Computed values

WPt$_{3}$ (P6$_{3}$/mmc) / MACE-MPA-0 (machine-learned potential) / mean atomic volume 15 Å3/atom
Ag$_{8}$Si$_{3}$GeS$_{12}$ (P1) / HSE06 hybrid DFT / mean atomic volume 22 Å3/atom
RbTlS (P3m1) / DFT (PBEsol) / mean atomic volume 33 Å3/atom
Cs2Rb2TeSSe4 (Cm, no. 8) / DFT (PBEsol) / mean atomic volume 35 Å3/atom
BeZn$_{2}$TeSe$_{2}$ (Cm) / r2SCAN meta-GGA / mean atomic volume 23 Å3/atom
SiBiTe$_{3}$ (P$\bar{3}$1m) / rev-vdW-DF2 / mean atomic volume 33 Å3/atom
NbRuN (P4/nmm) / HSE06 hybrid DFT / mean atomic volume 12 Å3/atom
γ-magnesium orthosilicate / SevenNet-0+D3(BJ) (machine-learned potential) / mean atomic volume 9 Å3/atom; vs expt.: volume 9.36 Å³/atom (diffraction)
post-perovskite calcium ruthenium trioxide / optB88-vdW / mean atomic volume 11 Å3/atom; vs expt.: CaRuO3 (Pnma): volume 11.29 Å³/atom (diffraction)
Y2S3 (Pnma) / DFT (PBEsol) / mean atomic volume 21 Å3/atom; vs expt.: Y2S3 (P21/m): volume 23.57 Å³/atom (293 K, diffraction)
IrAsTe (P21/c) / PET-MAD-S 1.6 (machine-learned potential) / mean atomic volume 21 Å3/atom
MnFe$_{2}$Ni$_{3}$ (C2/m) / MEAM (force field) / mean atomic volume 12 Å3/atom
aragonite calcium carbonate (Pnma) / DFT (PBEsol) / mean atomic volume 11 Å3/atom; vs expt.: volume 11.35 Å³/atom (diffraction)
AuCuGe$_{4}$P$_{4}$ (P2/c) / PET-OMAD-S (machine-learned potential) / mean atomic volume 18 Å3/atom
HZO (I4$_{1}$/amd) / DFT (PBEsol) / mean atomic volume 11 Å3/atom
NaHCl2 (Pnnm) / HSE06 hybrid DFT / mean atomic volume 22 Å3/atom
NbW3Ni4Ge4 (Pm) / r2SCAN meta-GGA / mean atomic volume 14 Å3/atom
BaSr$_{2}$Mg$_{3}$O$_{6}$ (C2) / SevenNet-0 (machine-learned potential) / mean atomic volume 16 Å3/atom
Sb$_{3}$AsSe$_{8}$ (Cm) / rev-vdW-DF2 / mean atomic volume 26 Å3/atom
Ta$_{3}$Te$_{2}$Se$_{4}$ (Cm) / DFT-LDA / mean atomic volume 22 Å3/atom
La$_{3}$Y$_{2}$Bi$_{4}$Sb (Imm2) / MACE-MPA-0 (machine-learned potential) / mean atomic volume 35 Å3/atom
La2NiPdZn (Cm) / HSE12 / mean atomic volume 22 Å3/atom
Cu$_{2}$HgSnS$_{4}$ (Fmm2) / DFT (PBEsol) / mean atomic volume 21 Å3/atom
CdGaNO (Pca2$_{1}$) / r2SCAN meta-GGA / mean atomic volume 13 Å3/atom
Hg$_{2}$Zn$_{2}$STe$_{3}$ (Cm) / DFT (PBEsol) / mean atomic volume 29 Å3/atom
Sr$_{4}$TaNb$_{3}$O$_{14}$ (Amm2) / DFT (PBEsol) / mean atomic volume 14 Å3/atom
SrCd$_{2}$Ge$_{2}$ (I4/mmm) / r2SCAN+SOC / mean atomic volume 24 Å3/atom; vs expt.: volume 24.18 Å³/atom (diffraction)
Fe$_{4}$Co$_{3}$ (R$\bar{3}$m) / r2SCAN meta-GGA / mean atomic volume 11 Å3/atom
Si (C2/m) / DFT (PBEsol) / mean atomic volume 22 Å3/atom; vs expt.: Si (Fd-3m): volume 20.02 Å³/atom (diffraction)
Sr$_{3}$CaPd$_{4}$Ag$_{4}$ (Pmm2) / HSE12 / mean atomic volume 22 Å3/atom
Ru$_{2}$Pd$_{2}$SbAs (P$\bar{4}$m2) / optB88-vdW / mean atomic volume 18 Å3/atom
LaAc (P4/mmm) / r2SCAN meta-GGA / mean atomic volume 41 Å3/atom